NdRh6Ge4 (P-6m2) by AM05 -> DOS within ~0.4 eV of EF 0.416 states/eV per atom
Cu3VO4 (copper(I) orthovanadate) (P-3m1, no. 164), on the lattice of Cu3PO4 by HSE06+D3(BJ) -> calculated Eg (direct) 2.167 eV [measured: Cu3VO4 (I-42m): optical gap = 1.17 eV (roughly, at an unstated temperature, by diffuse reflectance, on a powder)]